Calculated properties

[PBEsol] orthorhombic FeMnGe in Pmmn: electronic DOS in a window of about ±0.2 eV centered on the Fermi energy = 0.595 states/eV per atom, spin polarization near EF = -43.41 %, maximum local spin moment = 2.705 Bohr magnetons
[LAK] monoclinic Al2GaIn3As5P in Cm: orientationally averaged effective hole mass (harmonic average) = 0.191 m₀, median optical excitation energy = 4.444 eV
[BEEF-vdW] cubic AgCu7 in Fm-3m, lattice parameters set to Pd7Ag values: electronic DOS in a window of about ±0.2 eV centered on the Fermi energy = 0.355 states/eV per atom, C11 = 52.27 GPa, C12 = 22.67 GPa
[rVV10] C18H16N4O2 in P-1, at 2 GPa: V/N = 8.0 A^3/atom [experiment: C18H16N4O2 (P-1) at ambient pressure: volume = 9.82 Å³/atom (293 K, diffraction)]